First-principles data

Within PET-OMat-S (machine-learned potential), ZnPdMn2 (space group P4/mmm, no. 123) (remark: not the ground state) is found to have a volume of 15 Å^3/atom.

VHgF6 (space group P4_2/mcm, no. 132) was studied in PBE+U, where its volume equals 13 Å^3/atom.

AlB7P8 (space group Imm2, no. 44) was studied in PBE+D3(BJ), where its volume equals 16 Å^3/atom.

Within LDA, GaIn4As2Sb3 (space group R3m, no. 160) is found to have a volume of 30 Å^3/atom.

Cd2SeTe (space group P3m1, no. 156) (+1.6% biaxial strain in the (0001) plane) was studied in PBE+D3, where its volume equals 33 Å^3/atom.

Within PET-MAD-S 1.6+D3(BJ) (machine-learned potential), Be3CS (space group P3m1, no. 156) (-3.6% biaxial strain in the (0001) plane) (remark: doubtful: it relaxed to a cell whose proportions differ from the given one's by over 8%) is found to have a volume of 10 Å^3/atom.

SnPbTe3 (space group R3m, no. 160) was studied in r2SCAN+rVV10, where its volume equals 33 Å^3/atom.

Within optB88-vdW, InBN2 (space group P3m1) is found to have a volume of 11 Å^3/atom.

Within SevenNet-l3i5 (machine-learned potential), LuLaO2S (space group P3m1, no. 156) (+1.5% biaxial strain in the (0001) plane) is found to have a volume of 22 Å^3/atom.

IrNiSi (space group F-43m) was studied in LDA, where its volume equals 13 Å^3/atom.

Within LDA, BiSbSeTe2 (space group R3m, no. 160) (+1.2% uniaxial strain along [0001]) is found to have a volume of 31 Å^3/atom.

Within PBEsol, GeSi2N4 (space group Cc, no. 9) (-2% biaxial strain in the (001) plane) is found to have a volume of 10 Å^3/atom.

NbHfSr2O6 (space group P4/mmm, no. 123) was studied in MACE-MPA-0 (machine-learned potential), where its volume equals 14 Å^3/atom.

Within Buckingham (force field), bronze-phase titania (-1% biaxial strain in the (001) plane) is found to have a volume of 12 Å^3/atom. In experiments on unstrained TiO2 (P42/mnm), the volume is 10.41 Å³/atom (diffraction).

Within r2SCAN, Cd6Se5Te (space group Cm, no. 8) is found to have a volume of 30 Å^3/atom.

NbTaC2 (space group P-6m2, no. 187) (+1% uniaxial strain along [11-20]) was studied in PBEsol, where its volume equals 13 Å^3/atom.

Within LDA, Co3Zr3GeSi2 (space group P-6, no. 174) is found to have a volume of 14 Å^3/atom.

Within TPSS, Ni13Y3B2 (space group P6/mmm, no. 191) is found to have a volume of 13 Å^3/atom.

Within PBE, elemental silicon (space group Pm-3m, no. 221) (at 10 GPa) is found to have a volume of 15 Å^3/atom. In the lab, Si (Fd-3m) at ambient pressure shows a volume of 20.02 Å³/atom (298 K, diffraction).

Within SevenNet-0 (machine-learned potential), Pr2O3 (space group P-3m1) (+1.5% uniaxial strain along [1-100]) is found to have a volume of 16 Å^3/atom. In the lab, unstrained Pr2O3 (P321) shows a volume of 15.40 Å³/atom (diffraction).

YIn2ScN4 (space group P3m1, no. 156) (-3% biaxial strain in the (11-20) plane) was studied in PBEsol, where its volume equals 15 Å^3/atom.

Within PET-OMAD-S (machine-learned potential), wurtzite zinc(II) oxide (+2% uniaxial strain along [0001]) is found to have a volume of 12 Å^3/atom. Measurements on unstrained ZnO (P63mc) find a volume of 11.90 Å³/atom (298 K, diffraction).

hexagonal trisodium antimonide (space group P6_3/mmc, no. 194) was studied in PET-OMat-S (machine-learned potential), where its volume equals 30 Å^3/atom. As measured, it has a volume of 29.48 Å³/atom (diffraction).

Within PBE+U, Be2V2GeO7 (space group P-421m) is found to have a volume of 11 Å^3/atom.

PdCo (space group P-6m2, no. 187) was studied in r2SCAN, where its volume equals 13 Å^3/atom.

Ho2Mn15Ir2 (space group R-3m) was studied in PBE, where its volume equals 14 Å^3/atom.

Cu2CeSiGe (space group I4mm, no. 107) (-0.8% biaxial strain in the (100) plane) was studied in PET-OMat-S (machine-learned potential), where its volume equals 17 Å^3/atom.

Al4Ba (space group I4/mmm, no. 139) (+1.5% biaxial strain in the (001) plane) was studied in PBE+D3, where its volume equals 24 Å^3/atom.

Within r2SCAN, ZnMg2O3 (space group P3m1, no. 156) (-2.4% biaxial strain in the (0001) plane) is found to have a volume of 12 Å^3/atom.

rock-salt TiC (space group Fm-3m) (at 10 GPa) was studied in r2SCAN, where its volume equals 10 Å^3/atom. As measured, TiC (Fm-3m) at ambient pressure has a volume of 10.13 Å³/atom (diffraction).

molybdenum mononitride (space group P6_3/mmc, no. 194) was studied in PET-MAD-S 1.6 (machine-learned potential), where its volume equals 10 Å^3/atom. Experimentally, MoN (P63mc) has a volume of 10.01 Å³/atom (diffraction).

B2 CoFe (space group Pm-3m) (at 3 GPa) was studied in PBEsol, where its volume equals 11 Å^3/atom. In experiments on CoFe (Pm-3m) at ambient pressure, the volume is 11.66 Å³/atom (diffraction).